Computed values

crystal & space group & case & functional & remark & result & measured \\
\hline
CdCr$_2$VO$_6$ (cadmium chromium vanadium oxide) & R3 & +1% uniaxial deformation along [11$\bar{2}$0] & PBEsol & - & density of states within about 0.2 eV of the Fermi level 0.496 states/eV per atom; spin polarisation near the Fermi level 99.99 %; largest spin moment on one atom 2.502 μB; energy relative to the unstrained cell 0.636 meV/atom; uniaxial stress, positive in tension 2.038 GPa & - \\
LaCu5 & F-43m & - & r²SCAN+SOC & - & volume 15.2 Å³/atom & - \\
CoPtNiSi3 & Pmm2 & -2.4% uniaxial strain parallel to [100] & HSE06 & - & calculated band gap 0.00 eV & - \\
Mg$_2$Hg$_2$ZnSe$_5$ (magnesium mercury zinc selenide) & R3m & - & HSE06 & - & density 5.608 g/cm³; mean distance to the nearest neighbour 2.574 Å; lattice constant a 4.241 Å; lattice constant c 51.89 Å; mean distance from the Se site to its 4 nearest neighbours 2.598 Å & - \\
C$_{16}$H$_{24}$B$_2$P$_2$ & P$\bar{1}$ & - & rVV10 & - & volume 9.3 Å³/atom & volume = 9.55 Å³/atom (99 K, diffraction) \\
Hf$_8$Mo intermetallic & I4/mmm & - & PBEsol & without LO-TO splitting & highest zone-center phonon frequency 173 cm-1 & - \\
MnPd$_3$Cu$_4$ intermetallic & Immm & - & PBEsol+DMFT & - & largest lasting moment of a d shell in the paramagnet 4.007 μB; largest instantaneous moment of a d shell 4.088 μB & - \\
YAgSn$_2$S$_4$ (yttrium silver tin sulfide) & P2/m & - & M11 & - & calculated band gap 5.43 eV & - \\
C$_3$H$_5$NS$_2$ & P$\bar{1}$ & - & HSE06+BSE & - & binding energy of the lowest direct exciton 1.860 eV; energy of the lowest bright exciton 3.125 eV & - \\
Ge$_3$Cl$_8$ & F$\bar{4}$3c & pressure: 2 GPa & vdW-DF3-opt2 & - & calculated band gap 3.34 eV & - \\
SiS$_2$ & I4/mcm & - & r²SCAN+D3(BJ) & - & median energy of the optical transitions 7.681 eV & - \\
BaMgAg$_2$As$_2$O$_8$ & P$\bar{3}$ & in the unit cell of BaMgAg$_2$V$_2$O$_8$ & HSE06 & - & mean electron effective mass 0.36 m_e & - \\